Crystal & Space group & System & Functional & Calculated electronic band gap [eV] & experimental value \\
\hline
AgSnSb & P3m1 & biaxial ε$_{∥}$ = -0.5%, (0001) plane & vdW-DF2 & 0.00 & - \\
scheelite-type YVO4 & I41/a & - & r2SCAN0 & 5.54 & YVO4 (zircon, I41/amd): band gap 3.8 eV (single crystal, optical absorption and reflectance) \\
TiPt$_{2}$S$_{3}$Se$_{3}$ & P3m1 & biaxial ε$_{∥}$ = -0.8%, (0001) plane & HSE06+D3 & 0.68 & - \\
PdNi$_{3}$ & I4/mmm & - & r2SCAN meta-GGA & 0.00 & - \\
InAlPSb & P2$_{1}$/m & +2% biaxial strain parallel to (001), zero out-of-plane strain & HSE06 hybrid DFT & 0.00 & - \\
Ag2ZnSiO4 & Pc & +1% biaxial strain in the (010) plane & HSE06 hybrid DFT & 2.25 & - \\
Ti$_{2}$AsPSe$_{8}$ & C2/m & biaxial ε$_{∥}$ = -1.2%, (001) plane & r2SCAN+D3(BJ) & 0.00 & - \\
C$_{4}$H$_{8}$I$_{4}$Sn & P-42$_{1}$c & at 3 GPa & optPBE-vdW & 2.80 & - \\
carbon dioxide & Pbcn & biaxial ε$_{∥}$ = -1.5%, (100) plane & HSE06+D3 & 8.36 & - \\
silicon(IV) oxide & P6$_{2}$22 & -2.4% strain applied along the [0001] axis & GW (G₀W₀@PBE) & 8.76 & unstrained SiO2 (hexagonal, P3121): band gap 8.9 eV (direct) \\
Ga$_{3}$As$_{2}$Sb & Immm & in the In$_{3}$As$_{2}$Sb lattice & HSE06 hybrid DFT & 0.00 & - \\
HfZrSiO6 & I4mm & - & optB88-vdW & 0.60 & - \\